First-principles data

SnSi5(11-20) slab (P3m1, no. 156), 6.0 Å layer with hydrogen surface passivation by DFT-LDA => theoretical VBM–CBM gap 1.41 eV
InGaAlP3(010) slab (Cm, no. 8), 8.0 Å slab by PBE0@PBE => theoretical VBM–CBM gap 2.83 eV
Zn3S2Se (R3, no. 146) by HSE06@PBE => theoretical VBM–CBM gap 2.96 eV
tantalum hemicarbide (P-31m, no. 162) by GGA-PBEsol => theoretical VBM–CBM gap 0.00 eV; vs measured: Ta2C (hexagonal): band gap = 0 eV (metallic, no gap)
AuCd-type MoPt(001) slab, 14.7 Å slab by GGA-PBE => theoretical VBM–CBM gap 0.00 eV
WMoSe3Te (Pmn21) by HSE06@PBE => theoretical VBM–CBM gap 1.12 eV
CdAl2SnSb4 (Cm) by GGA-PBEsol => theoretical VBM–CBM gap 0.00 eV
paratellurite (tellurium dioxide) by GGA-PBEsol => theoretical VBM–CBM gap 2.82 eV; vs measured: optical gap = 3.75 eV (α)
Cd2SSe(11-20) slab (P3m1, no. 156), 4.2 Å slab by HSE06@PBE => theoretical VBM–CBM gap 3.12 eV
rock-salt RbH (Fm-3m) by r2SCAN+D3(BJ) => theoretical VBM–CBM gap 3.30 eV; vs measured: optical gap = 4.91 eV (at an unstated temperature, by optical transmission)
zinc-blende ZnSe (F-43m) by BLYP+D3(BJ) => theoretical VBM–CBM gap 1.39 eV; vs measured: band gap = 2.67 eV (cubic, 300 K)
WMoSSe3 (Cm, no. 8), nanosheet, 1 ML by HSE06 hybrid DFT => theoretical VBM–CBM gap 2.09 eV